Computed values

Formula, Symmetry, Case, experiment, Method, Remark, Calculated band gap [eV]
GeO2, C2/c, -, "GeO2 (rutile, P42/mnm): band gap = 4.68 eV", hybrid DFT (HSE06), -, 5.19
Zn2Hf2S5O, P1, -, -, DFT (PBEsol), -, 1.47
Pt2CuAl, Cmmm, -, -, HISS, -, 0.00
CsRb2Au3P2, R-3m, -, -, evGW0@r2SCAN, -, 1.96
Rb4HIBr2, P2/m, -, -, hybrid DFT (HSE06), -, 4.11
TaAlIr3, Cmcm, -, -, hybrid DFT (HSE06), -, 0.00
K2Ca2PAs, P4mm, -, -, DD-r2SCANH, -, 2.91
Rb3K3TeS2Se3, R3, -, -, DFT (r2SCAN), -, 1.14
Sr4As2BrI, R-3m, -, -, DFT (LDA), -, 1.14
FePtF6, R-3, -, -, hybrid DFT (HSE06), -, 0.00
NaRuF6, R-3, (0001)-plane biaxial strain: -0.5%, -, DFT (LDA), -, 0.91
HgCdS2, P3m1, using the HgZnS2 cell parameters, -, DFT (r2SCAN), -, 0.63
AlNH2, P3m1, -, -, DD-RSH-CAM, -, 7.17
PbGe3C2, P3m1, under an applied pressure of 5 GPa, -, HISS, -, 0.00
AgAlS2, R3m, -, "AgAlS2 (I-42d): band gap = 3.13 eV (single crystal, room-temperature gap)", PBE0, -, 3.39
TiSn2S2Se4, C2/m, -, -, DFT (r2SCAN), doubtful: the gap is so narrow that the bands may be crossed or inverted, 0.12
CdHg3SeS2Te, Cm, -, -, r2SCAN+SOC, -, 0.00
FrTl2NbS4, I-42m, [110] axis strained uniaxially by -0.8%, -, TASK, -, 3.36
SrZrO2Te, P4mm, -, -, DFT (r2SCAN), -, 1.44
ZrNi2, Fd-3m, -, -, hybrid DFT (HSE06), -, 0.00
NaAlHfO4, I-4, using the NaAlVO4 cell parameters, -, hybrid DFT (HSE06), -, 6.07
ZrTa3C4, I4/mmm, -, -, DFT (r2SCAN), -, 0.00
Ca2AgO6I, R3, -, -, evGW0@r2SCAN, -, 3.82
BaSr3Zn2, P4mm, -, -, v2-sregTM, -, 0.00
K2PbZnF6, Fm-3m, -, -, hybrid DFT (HSE06), -, 5.28
BaHg2, Imma, using the BaIn2 cell parameters, -, hybrid DFT (HSE06), -, 0.00
V2Pt, Fmmm, using the V2Ni cell parameters, -, MS1, -, 0.00
Mg3Cu3S4Te2, P3m1, under an applied pressure of 4 GPa, -, hybrid DFT (HSE06), -, 0.00
BeMgSe2, P-4m2, -, -, r2SCAN50, -, 6.16
ZrRuIrAl, F-43m, -, -, mTASK, -, 0.38
Bi3SbS3Te3, Pm, [010] axis strained uniaxially by -0.8%, -, HSE06+D3(BJ), -, 0.85
TiCu2Al, Fm-3m, "+1.6% biaxial strain in (001), no Poisson relaxation", -, hybrid DFT (HSE06), -, 0.00